DFT results

We ran B3LYP on the titanium oxide TiO2 (space group P42/nmc, #137) (at the lattice parameters of HfO2) and found that its calculated energy band gap is 3.47 eV. Experimentally, unstrained TiO2 (anatase, I41/amd) has a band gap of 3.2 eV.